compound  symmetry  case  measured  theory  remark  result
kesterite Cu2ZnGeS4  I-4  temperature: 300, bands: hse06, carriers: electrons, doping: 19  -  AMSET without the carriers' screening of phonons (r2SCAN's bands fitted to HSE06's, with spin-orbit coupling)  -  AMSET-calculated electron mobility μ_e at 300 K 526 cm²/(V s); electron drift mobility along the second-best axis at T = 300 K from AMSET 517 cm²/(V s); relative contribution of polar optical phonons to electron scattering in the pure crystal at 300 K 92 %; inverse electron lifetime due to polar phonons in the impurity-free crystal at 300 K 12.9 per ps; μ_e (n = 10¹⁹ cm⁻³, 300 K, AMSET) 178 cm²/(V s); electrical conductivity at an electron concentration of 10¹⁹ cm⁻³ and 300 K (AMSET) 285 S/cm
lutetium magnesium germanide (Lu₄MgGe₄)  #62  -  -  r2SCAN meta-GGA  -  calculated density 8.90 g/cm^3; energy relative to competing phases -3 meV/atom; cohesive energy 4.67 eV atom⁻¹; Fermi-level density of states 0.46 per eV per atom
As₃Ga₅S₃  #8  -  -  r2SCAN+rVV10  -  bulk modulus B_0 55 GPa
copper magnesium iron oxide (Cu₃MgFe₂O₈)  #12  -  -  r2SCANh  -  largest atom-resolved magnetic moment 3.68 Bohr magnetons; J_s 0.41 T
lead titanium oxide (PbTi₂O₆)  #12  -  -  r2SCAN with the gap of HSE06, with independent particles  -  633 nm k value of the film 0.00; film refractive index at 633 nm 2.53
LiSn intermetallic  #227  (331) facet  -  r2SCAN+rVV10  -  vacuum work function 3.73 eV
tin tungsten oxide (Sn₂WO₅)  #14  -  -  HSE06, with r2SCAN's spin-orbit correction  -  calculated photodiode band gap 2.83 eV
barium mercury sulfide (BaHgS₂)  #26  -  -  r2SCAN+rVV10  -  ΔH_f -1.40 eV atom⁻¹
Ag4HgGe2S7  Cc  -  -  r2SCAN meta-GGA  without LO-TO splitting  highest phonon wavenumber at q = 0 (without LO–TO splitting) 413 cm^-1
AlO₆TeY  #163  -  -  HSE06 hybrid DFT  -  calculated E_g^dir 5.76 eV
magnesium indium aluminum sulfide (MgInAlS₄)  #82  -  -  r2SCAN+rVV10  -  aa component of the lattice thermal conductivity tensor at 300 K (BTE with r2SCAN force constants) 6.58 W/mK; κ_ph(300 K) parallel to b from the Peierls–Boltzmann equation at the r²SCAN level 6.58 W/mK; c-axis phonon thermal conductivity κ_ph at T = 300 K (Boltzmann transport equation, r²SCAN meta-GGA) 8.80 W/mK; κ-weighted median phonon MFP (r2SCAN, BTE, 300 K) 103.9 nm; isotopically pure average lattice thermal conductivity at 300 K (r2SCAN, BTE) 7.36 W/mK; four-phonon scattering fraction for heat-carrying modes at 300 K from the Boltzmann transport equation with r2SCAN 8.8 %
KSi  I41/acd  -  KSi (P-43n): volume = 31.40 Å³/atom (293 K, diffraction)  r2SCAN meta-GGA  -  cell volume per atom 30.1 Å3/atom
Ag₂CdSiTe₄  #82  carriers: holes, per-atom: 0.05  -  r2SCAN meta-GGA  -  r2SCAN superconducting transition temperature at a doping of 0.05 holes per atom 0.1 K; r2SCAN-based critical temperature for superconductivity in anisotropic theory under p-type doping of 0.05 holes per atom 0.1 K; EPC constant λ at a p-type doping level of 0.05 holes/atom (r2SCAN) 0.351; logarithmic average phonon frequency ω_log at 0.05 holes per atom in r2SCAN 7.7 meV
Pt2CuAl  P4/mmm  -  -  r2SCAN meta-GGA  -  calculated density 14.51 g/cm^3; energy relative to competing phases 12 meV/atom; cohesive energy 5.46 eV atom⁻¹; Fermi-level density of states 0.18 per eV per atom
La2IrO6  P42/mnm  -  -  r2SCAN meta-GGA  -  ΔH_f -2.36 eV atom⁻¹
bismoclite (bismuth(III) oxychloride)  -  -  -  r2SCAN+rVV10  -  maximum over directions of the lattice thermal conductivity (LTC) at 300 K using r²SCAN with a dispersion correction 5.3 W/mK
silver indium aluminum telluride (Ag₂InAlTe₄)  #82  -  -  r2SCAN's bands fitted to HSE06's (with spin-orbit coupling)  -  HSE06+SOC band gap of the bands used 1.32 eV
CuCdAlS3  C2221  -  -  TASK  -  calculated TASK band gap indirectness (E_dir − E_g) 0.00 eV
InAl7As8  F-43m  -  -  derived from AMSET without the carriers' screening of phonons (r2SCAN's bands fitted to HSE06's, with spin-orbit coupling), and from the phonons' Boltzmann equation (r2SCAN)  -  maximum n-type thermoelectric figure of merit at 600 K (κ_L scaled from 300 K) 0.101
Al₂SeSi  #122  temperature: 300, mass of: Si, mass: 72.6  -  Boltzmann equation in r2SCAN, with Si's mass set to 72.6  -  directionally averaged κ_L at 300 K from the r2SCAN phonon BTE with one element's mass altered 24.30 W/mK; phonon thermal conductivity κ_ph in the highest-κ direction at 300 K, from the Boltzmann equation with r2SCAN and a modified mass for one element 24.72 W/mK; lattice thermal conductivity along the least conductive direction at 300 K (BTE, r2SCAN, one element's atomic mass modified) 23.48 W/mK; ratio of maximum to minimum directional lattice thermal conductivity at 300 K from the Boltzmann transport equation with r2SCAN and an altered atomic mass for one element 1.05; r2SCAN BTE isotope-pure κ_ph at T = 300 K, averaged over directions, with one element assigned a different mass 25.38 W/mK; r²SCAN BTE mode-averaged phonon linewidth normalized by frequency at 300 K with mass substitution on one element 0.73 %
Sc₃Pd₂In₃ intermetallic  #189  (213̄0) facet  -  r2SCAN meta-GGA  -  surface energy 1.32 J/m²
AsO₂Tl  #29  -  -  DD-r2SCANH with spin-orbit coupling  -  DD-r2SCANH minimum direct gap minus fundamental gap 0.25 eV
magnesium manganese vanadium oxide (Mg₃₀MnVO₃₂)  #123  -  -  r2SCAN+U  without scattering by spins  lattice thermal conductivity along the a axis at 300 K from the Boltzmann transport equation with r2SCAN+U 32.18 W/mK; b-axis lattice thermal conductivity κ_l at T = 300 K from Boltzmann transport theory at the r²SCAN+U level 32.18 W/mK; κ_L along c at 300 K (r2SCAN+U, phonon BTE) 32.23 W/mK; lattice thermal conductivity along the most conductive direction at 300 K (BTE, r2SCAN+U) 32.23 W/mK; average κ_L at 300 K without isotope scattering (r2SCAN+U, phonon BTE) 33.47 W/mK
D022-Ga₃Ti  -  (112) facet  -  r2SCAN meta-GGA  -  surface energy 1.34 J/m²
GeLi₂Se₃  #36  (110) facet  -  r2SCAN meta-GGA  -  surface energy 0.32 J/m²
LaHg₂ intermetallic  #191  (101̄2) facet  -  r2SCAN+rVV10  -  vacuum work function 3.18 eV
Y2Bi2O  C2/m  -  -  r2SCAN, for the best-conducting or the mean polarisation  above a zero of ε1 at 0.95 eV that is too damped to count  lowest plasmon energy for the electric field along the most conductive direction or averaged over directions 13.97 eV
molybdenum gallium carbide (Mo₂Ga₂C)  #194  -  -  anisotropic Eliashberg theory in r2SCAN  -  T_c (anisotropic Eliashberg, r2SCAN) 0.0 K
Cu2B2SeS3  C2  temperature: 300, mass of: Cu, mass: 107.9  -  Boltzmann equation in r2SCAN, with Cu's mass set to 107.9  -  coherence fraction κ_C/(κ_P + κ_C) at 300 K from r2SCAN BTE calculations with one element's mass modified 1.82 %; Γ_4ph/Γ_total of heat-carrying phonons at 300 K (r2SCAN, BTE, mass of one element changed) 8.9 %; κ-weighted median phonon MFP at 300 K with mass substitution on one element (Boltzmann transport, r2SCAN meta-GGA) 246.4 nm; BTE-calculated LTC along the a axis at 300 K using r2SCAN with one element assigned a different mass 9.35 W/mK; κ_L along b at 300 K (r2SCAN, phonon BTE, modified mass for one element) 7.53 W/mK; phonon thermal conductivity in the c direction at 300 K from the BTE with r2SCAN force constants and one element assigned a different mass 8.95 W/mK
CSiZr₃  #63  -  -  r2SCAN meta-GGA  -  middle principal plasma frequency normalised by the highest 0.60; planar-surface α_s 50 %; luminous transmittance in daylight (10 nm film) 29 %; plasmonic FOM (−Re ε/Im ε) at 633 nm 0.00; R(633 nm) 44 %; reflectivity difference ΔR between polarisations at λ = 633 nm 4 points
manganese vanadium oxide (Mn₂V₃O₈)  #12  -  -  r2SCAN+U  -  calculated band-gap energy 0.96 eV
zirconium chromium antimonide (Zr₅CrSb₂)  #140  -  -  r2SCAN meta-GGA  -  magnetization M 0.00 Bohr magnetons per atom